HSE06@PBE gives LuInTa2O8 (space group P2) a calculated Eg of 5.52 eV.
r2SCAN+rVV10 predicts that ordered GaSe0.5S0.5 (space group P-6m2) (at 3 GPa) has a calculated Eg of 1.37 eV.
Stillinger-Weber (force field) gives open-framework Si (Si24) (space group Cmcm) a θD from the mean sound velocity of 487.6 K. Experiment gives Si (phase not stated) a Debye temperature of 645 K (low temperature limit).
GLLB-SC predicts that PbZrO3 (space group P4mm) has a calculated direct band gap of 4.574 eV.
PBEsol predicts that ordered MgSe0.25Te0.75 (space group P-4m2) (+1.5% biaxial strain in the (100) plane) has a unit cell dimension c of 12.71 Å, a volumetric mass density of 3.634 g/cm3, an average nearest-neighbour interatomic distance of 2.725 Å, a minimum first-shell distance around Se of 2.619 Å, a largest Se–ligand distance in the first coordination shell of 2.638 Å and an εzz (z normal to the (100) plane) of -1.381 %.
r²SCAN gives LaBO3 (space group Pnma) (at 6 GPa) a calculated direct band gap of 5.553 eV.
PBEsol predicts that cubic perovskite CsCdF3 (-2% biaxial strain in the (001) plane) has a lowest optical phonon frequency at Γ (imaginary shown as negative) of 81.13 cm⁻¹.
BLYP+D3 gives Cd2ZnTe3 (space group Cm) a lowest optical phonon frequency at Γ (imaginary shown as negative) of 11.44 cm⁻¹.
PBE gives a sheet of AlBSb2 an ionisation energy of 4.80 eV.
LDA gives Cd6Se5Te (space group R3) (+2% uniaxial strain along [0001], other dimensions held) an average nearest-neighbour interatomic distance of 2.638 Å, a minimum first-shell distance around Se of 2.615 Å and a largest Se–ligand distance in the first coordination shell of 2.667 Å.
LDA predicts that SrNbSbS6 (space group P312) (+3% uniaxial strain along [0001]) has a volume per atom of 24.5 Å3/atom.
PET-OMAD-S (machine-learned potential) predicts that cubic Laves phase LaAl2 has a lowest optical phonon frequency at Γ (imaginary shown as negative) of 83.21 cm⁻¹.
r²SCAN gives R8 Sn (space group R-3) a θD from the mean sound velocity of 208.3 K. Measurements on Sn (phase not stated) find a Debye temperature of 195 K (calorimetric, low-temperature limit).
LDA predicts that LiV2O4 (space group Fd-3m) (+1.5% biaxial strain in the (001) plane) has a net spin moment of 0.28 μB/atom.
PBE0@PBE predicts that anatase-type ZrO2 has a calculated direct band gap of 6.880 eV. As measured, ZrO2 (monoclinic, P21/c) has a smallest direct gap of 5.3 eV (electron energy loss spectroscopy).
SCAN predicts that ScInN2 (space group P3m1) has a calculated direct band gap of 1.641 eV.
PBE gives SbRb3 (space group Fm-3m) (on the lattice of SbK3) (remark: without LO-TO splitting) a highest Γ-point phonon frequency of 94 cm⁻¹.
r²SCAN predicts that TiMo3N2 (space group Imm2) (+1.5% shear strain between [010] and [100]) has a DOS within ~0.2 eV of EF of 0.340 states/eV per atom, a total energy per atom referenced to zero strain of 1.469 meV atom⁻¹ and a τ_shear of 2.656 GPa.
AM05 predicts that WMoO6 (space group Pmm2) (remark: doubtful: the gap is so narrow that the bands may be crossed or inverted) has a calculated Eg of 0.06 eV.
MACE-MPA-0 (machine-learned potential) gives Ga4AlIn3As8 (space group R3m) a heat of formation of -0.30 eV per atom.
r²SCAN predicts that Pb2MgSeTe2 (space group I4mm) has a heat of formation of -0.70 eV per atom.
PW91 gives HfTi3Si2Ge2 (space group Pm) (+2% uniaxial strain along [100]) a calculated Eg of 0.00 eV.
PBE predicts that Ga4Al4N7As (space group Pm) (-1.6% uniaxial strain along [100]) has a volume per atom of 12.4 Å3/atom.
MACE-MPA-0 (machine-learned potential) predicts that KRu2S6 (space group Fd-3m) has a lowest optical phonon frequency at Γ (imaginary shown as negative) of -92.67 cm⁻¹.